DFT results

Calculations on LaTeCl (space group P4/nmm) (-1.2% uniaxial strain along [110]) with SCAN yield a mean electron effective mass of 0.43 m_e. With PET-OMat-S (machine-learned potential), we obtain for Pt6GaPb (space group P4/mmm) (+1.5% biaxial strain in the (100) plane) a volume of 16.6 Å³/atom. With LDA+U, we obtain for LiBiV4O12 (space group P-1) (at 7.5 GPa) (remark: doubtful) a mean electron effective mass of 1.32 m_e. Calculations on GaAlNP (space group P3m1) with PET-OMAD-S (machine-learned potential) yield a formation energy of -0.49 eV/atom. With MS2, we obtain for a two-dimensional crystal of VS2 (lattice fixed to that of WS2) a net magnetic moment of 0.33 μB/atom. Calculations on tetragonal perovskite SnTiO3 with WC yield a hole mass (harmonic mean over directions) of 0.452 m_e. With PBE, we obtain for ordered In0.5Al0.5As0.5P0.5 (space group Pmm2) (+1% axial strain in the [100] direction) a longest distance from As to its first shell of neighbours of 2.640 Å and a mean transverse strain of -0.260 %. With SevenNet-l3i5 (machine-learned potential), we obtain for Ti3Ta3C4Si2 (space group P3m1) a volume of 12.6 Å³/atom. Calculations on β-quartz SiO2 with PBE+D3 (remark: doubtful) yield a hole mass (harmonic mean over directions) of 2.678 m_e. Calculations on 1T-HfSe2 (ε_biax = -0.5% in the (0001) plane) with r2SCAN+rVV10 yield a mean electron effective mass of 0.47 m_e. With RPBE, we obtain for rock-salt TiN (space group Fm-3m) a volume of 9.8 Å³/atom. Experimentally, TiN (Fm-3m) has a volume of 9.49 Å³/atom (diffraction). Calculations on Mg3MnZn2O6 (space group P3m1) (P3m1 ordering, 12% unlike pairs) with PBEsol yield a formation energy of -2.01 eV/atom. Calculations on GaBAsSb (space group R3m) (lattice fixed to that of GaBPSb) with optB88-vdW yield a density of states within about 0.2 eV of the Fermi level of 0.425 states/eV per atom. Calculations on Rh3Cu (space group Pmmm) with PBEsol yield a formation energy of 0.06 eV/atom. With SevenNet-l3i5 (machine-learned potential), we obtain for KLiTe (space group P4/nmm) (ε_biax = -1% in the (001) plane) a volume of 30.1 Å³/atom. Experimentally, unstrained KLiTe (P4/nmm) has a volume of 30.12 Å³/atom (diffraction). Calculations on NbMoPt6 (space group P-6m2) with SevenNet-0 (machine-learned potential) yield a volume of 15.9 Å³/atom. With PBEsol, we obtain for W2VN3 (space group Immm) (remark: not the ground state) a net magnetic moment of 0.26 μB/atom. Calculations on K6PAs (space group P-6m2) with PBE+D3(BJ) yield a formation energy of -0.32 eV/atom. With PBE, we obtain for InGaAlP3 (space group Cm) (-3% uniaxial strain along [010]) a volume of 22.2 Å³/atom. With PET-OMat-S (machine-learned potential), we obtain for Ag3Cu3Sn2 (space group R3m) a lowest optical phonon at the zone centre (negative if imaginary) of 34.44 cm⁻¹. Calculations on Ti2HfCN2 (space group I4mm) (-1.2% biaxial strain in the (001) plane) with PET-MAD-S 1.6 (machine-learned potential) yield a volume of 10.4 Å³/atom. Calculations on MgZnSi2N4 (space group Pc) with r2SCAN+rVV10 yield a volume of 10.4 Å³/atom. With AM05, we obtain for Ba2FeNbO6 (space group P4/mmm) (ε_biax = -1.6% in the (110) plane) a net magnetic moment of 0.37 μB/atom. With GFN1-xTB (tight binding), we obtain for Chevrel phase Mo6CaS8 (+1.6% axial strain in the [0001] direction) a density of states within about 0.4 eV of the Fermi level of 0.557 states/eV per atom, an energy relative to the unstrained cell of 2.035 meV/atom and a uniaxial stress, positive in tension of 2.268 GPa.